r²SCAN with independent particles and HSE06's gap, where absorption reaches 1 per μm run on orthorhombic CaTiO3 in #62, gap: HSE06, wavelength: 589, thickness: 500 finished: optical absorption edge taken at α = 1 μm⁻¹ = 3.99 eV
r2SCAN meta-GGA run on YNbPt6 in #123 finished: D_calc = 17.08 g cm⁻³, decomposition energy ΔE_d (compound minus competing phases) = 0 meV atom⁻¹, atomization energy per atom = 6.45 eV per atom, density of states at the Fermi level = 0.17 per eV per atom
r2SCAN meta-GGA run on Au4Al3 in #139 finished: net spin moment = 0.00 Bohr magnetons per atom
r2SCAN meta-GGA run on Hf3Co2In3 in P-62m finished: net spin moment = 0.00 Bohr magnetons per atom
r2SCAN meta-GGA run on Y3BiSe2 in #164 finished: D_calc = 6.67 g cm⁻³, decomposition energy ΔE_d (compound minus competing phases) = 25 meV atom⁻¹, atomization energy per atom = 4.97 eV per atom, density of states at the Fermi level = 0.40 per eV per atom
r2SCAN meta-GGA run on La3Bi3O11 in #201 finished: width of the transparency window above the lowest plasmon = 0.00 eV, hyperbolic window width ΔE = 0.00 eV, metric chroma (C*) = 7, CIE 1976 lightness (L*) = 48, CIELAB a* = 2, colour coordinate b* = -7
r2SCAN meta-GGA run on ordered Ba0.5Sr0.5 in #65 finished: spin polarization of the current (negative for minority spin) = 16 %, ħω_p (minimum over directions) = 1.91 eV, maximum plasma frequency over all directions = 2.37 eV, resistivity × mean free path (ρλ) = 47.5 10⁻¹⁶ Ω m², ρλ along the best axis = 36.2 10⁻¹⁶ Ω m², resistivity × electron MFP, worst axis = 58.0 10⁻¹⁶ Ω m²
r2SCAN meta-GGA run on TaNb2VTe8 in #160 finished: calculated band gap E_g = 0.00 eV
ensemble Monte Carlo (on r²SCAN's valleys corrected by HSE06) run on Zn3BeS4 in I-42m, bands: hse06, direction: fastest, kelvin: 300, field: 100, length: 50 finished: peak electron drift velocity = 1.61 10⁷ cm/s, applied field needed to bring electrons to 90% of their highest drift velocity = 66 kV/cm, (v_peak − v_d(2E_peak))/v_peak for electrons = 18 %, electron drift velocity at 100 kV/cm = 1.60 10⁷ cm/s, average electron energy at 100 kV/cm = 0.249 eV, electron v_avg from x = 0 to 50 nm under an applied field of 100 kV/cm = 1.71 10⁷ cm/s
r2SCAN meta-GGA run on SnAs4O12 in #60 finished: ΔH_f = -1.27 eV per atom
rev-vdW-DF2 run on massicot (PbO) finished: D_calc = 9.33 g cm⁻³, decomposition energy ΔE_d (compound minus competing phases) = -188 meV atom⁻¹; vs lab value: density = 9.64 g/cm³ (yellow, orthorhombic (massicot), 303 K, X-ray)
AMSET without the carriers' screening of phonons (r²SCAN's bands fitted to HSE06's, with spin-orbit coupling) run on GaAs finished: hole mobility at 600 K (AMSET) = 129 cm² V⁻¹ s⁻¹, maximum p-type power factor at 600 K from AMSET = 39.8 μW/(cm K²), p-type Seebeck coefficient S (10¹⁹ cm⁻³, 600 K, AMSET) = 352 uV/K, maximum p-type thermoelectric figure of merit at 600 K (assumed κ_L) = 1.01, hole drift mobility along the second-best axis at T = 600 K from AMSET = 129 cm² V⁻¹ s⁻¹, polar optical phonon scattering rate of holes in the pure crystal at 600 K = 27.1 per ps
Boltzmann equation in r²SCAN run on RuIn3 in P42/mnm finished: coherence fraction κ_C/(κ_P + κ_C) at room temperature from r2SCAN BTE calculations = 5.38 %, r2SCAN anisotropy ratio (max/min) of the lattice thermal conductivity κ_L at room temperature = 1.2, minimum over directions of the r2SCAN lattice thermal conductivity (LTC) at room temperature = 3.33 W m⁻¹ K⁻¹, mode-averaged phonon linewidth normalized by frequency at room temperature with the r2SCAN meta-GGA = 1.2 %, average κ_L at room temperature (BTE, r2SCAN) = 3.77 W m⁻¹ K⁻¹; vs lab value: thermal conductivity = 5.5 W/(m K) (300 K, less the electrons' part, lattice part)
r²SCAN, with HSE06's ε∞ run on Ag2MnSnS4 in #82 finished: maximum zone-center phonon frequency with LO-TO splitting = 367 cm-1
r²SCAN+D4 run on BiCdO2Cl in #11 finished: elastic shear modulus = 20 GPa, Young's modulus = 55 GPa
optB86b-vdW run on MgZn2Sb2 in #164 finished: V/N = 23.6 Å^3/atom